gadolinium tantalum oxide (GdTaO3) (Ima2, No. 46)
functional: r²SCAN
volume: 12.9 Å³ per atom

calcium vanadium oxide (CaVO2) (R-3m, No. 166)
functional: r2SCAN+U
bulk modulus: 148 GPa

scandium oxide (ScO) (P63/mmc, No. 194)
functional: GGA-PBEsol
shear modulus: 128 GPa
Young's modulus: 312 GPa

BaPbLa2Ga2O8 (P21, No. 4)
functional: r²SCAN
formation energy: -2.72 eV per atom

Sr2Bi2ZnTi3O12 (Cm, No. 8), (110) facet
functional: r²SCAN
remark: may be polar
surface energy: 1.17 J/m²

BaSnIr2O6 (Cmcm), (001) surface
functional: r²SCAN
remark: may be polar
surface energy: 1.16 J/m²

lithium copper silicide (Li2CuSi2) (I41/amd, No. 141), spin-orbit: if heavy
functional: linear response in r2SCAN
electron-phonon coupling λ in r2SCAN, with any correction for spin-orbit coupling: 0.30

wurtzite AlP (P63mc), temperature: 300, grain: 20
functional: r2SCAN+rVV10
lattice thermal conductivity in its best direction at 300 K by the Boltzmann equation in r2SCAN: 96.83 W/(m K)
mean lattice thermal conductivity with one isotope of each element at 300 K by the Boltzmann equation in r2SCAN: 94.54 W/(m K)
share of the heat-carrying phonons' scattering that is by four-phonon collisions at 300 K by the Boltzmann equation in r2SCAN: 9.0 %
free path beyond which half of the heat is carried at 300 K by the Boltzmann equation in r2SCAN: 223.0 nm
lattice thermal conductivity along a at 300 K by the Boltzmann equation in r2SCAN: 96.83 W/(m K)
lattice thermal conductivity along b at 300 K by the Boltzmann equation in r2SCAN: 96.83 W/(m K)
experiment: AlP (zincblende, F-43m): thermal conductivity = 90 W/(m K) (298 K)

nickel germanide (NiGe) (P6/mmm, No. 191), (10-10) facet, NM calculation
functional: r²SCAN
surface energy: 1.13 J/m²

MnCo3Al2 (P4/mmm)
functional: r2SCAN+DMFT at 600 K with a fixed double counting, paramagnetic, from the conductivity under 0.5 eV
plasma energy of the conductivity under 0.5 eV by DMFT: 3.34 eV

dysprosium erbium sulfide (Dy6ErS8) (Fm-3m, No. 225)
functional: r²SCAN
volume: 22.1 Å³ per atom

Cu3Sn2Ge3P6 (I-43m, No. 217), temperature: 600, bands: hse06, carriers: electrons, doping: 19
functional: strained cells' stresses (r2SCAN)
longitudinal modulus, as AMSET was given it: 139 GPa

SiO2 (Ia-3d)
functional: GGA-PBEsol
shear modulus: 34 GPa
Young's modulus: 90 GPa
experiment: SiO2 (amorphous): Young's modulus = 69 GPa (298 K); SiO2 (amorphous, fused quartz): shear modulus = 31 GPa (293 K)

TiGe3O8 (Immm, No. 71)
functional: evGW0
calculated band gap: 4.59 eV

yttrium sulfide (Y3S4) (I4/mmm, No. 139)
functional: r²SCAN
density: 3.96 g/cm³
energy above competing phases: 38 meV/atom
cohesive energy: 5.80 eV/atom
states at Fermi level: 0.23 per eV per atom

TaNb6Al (Pm-3)
functional: r2SCAN with the coupling to phonons
Sommerfeld coefficient γ in r2SCAN: 23.14 mJ/(mol K²)

NbAu4 (I4/m)
functional: r²SCAN
shear modulus: 40 GPa
Young's modulus: 110 GPa

MgMoO4 (P-1)
functional: DD-r2SCANH with spin-orbit coupling
calculated band gap: 8.17 eV
experiment: MgMoO4 (C2/m): optical gap = 4.97 eV (the energy at which the edge's Urbach tails converge, from 100 to 500 K, by optical absorption, on a single crystal)

zinc titanium tin nitride (Zn3TiSn2N6) (Pmc21, No. 26)
functional: r²SCAN
shear modulus: 67 GPa
Young's modulus: 177 GPa

Se8S (C2, No. 5), (010) facet
functional: r2SCAN+rVV10
surface energy: 0.20 J/m²

ordered PbZr0.5Ti0.5O3 (P4mm, No. 99)
functional: r²SCAN
volume: 13.8 Å³ per atom

strontium rhodium iridium boride (Sr2Rh3Ir2B4) (Cmmm, No. 65)
functional: r²SCAN
bulk modulus: 153 GPa

strontium lanthanum nickel oxide (SrLaNiO4) (I4mm, No. 107)
functional: r2SCANh
volume: 12.9 Å³ per atom

yttrium scandium zirconium nitride (YScZr2N4) (R-3m, No. 166)
functional: r²SCAN
net magnetic moment: 0.00 μB per atom